formula	space group	system	theory	remark	result	experimental value
rhombohedral Pt₃S₄O₂	R3	-	HSE06+D3(BJ)	-	volume 15.1 Å3/atom	-
Nb2CSTe	Cm	-	r2SCAN+D3(BJ)	-	computed energy gap 0.00 eV	-
tetragonal MgFePt₂	P4/mmm	+1% biaxial strain in the (001) plane	rVV10	-	frequency of the lowest Γ-point optical mode (negative values denote imaginary frequencies) 76.37 cm⁻¹	-
orthorhombic PSF₃	Pmn2₁	at 0.5 GPa	r2SCAN+D3(BJ)	-	frequency of the lowest Γ-point optical mode (negative values denote imaginary frequencies) 51.58 cm⁻¹	-
rhombohedral LaScO₃	R3c	-	GW (G₀W₀@r2SCAN)	-	computed energy gap 6.39 eV	LaScO3 (Pnma): band gap = 6.0 eV (onset of optical conductivity)
tetragonal Mg₄RhNi	I422	-	PET-OMat-S (machine-learned potential)	without LO-TO splitting	top zone-centre optical mode 301 cm⁻¹	-
Al4InNPAs3	Cm	-	hybrid DFT (HSE06)	-	volume 20.4 Å3/atom	-
orthorhombic Nb₂WCN₂	Amm2	+4.5% shear strain between [010] and [001]	PET-OMat-S (machine-learned potential)	-	frequency of the lowest Γ-point optical mode (negative values denote imaginary frequencies) 154.9 cm⁻¹	-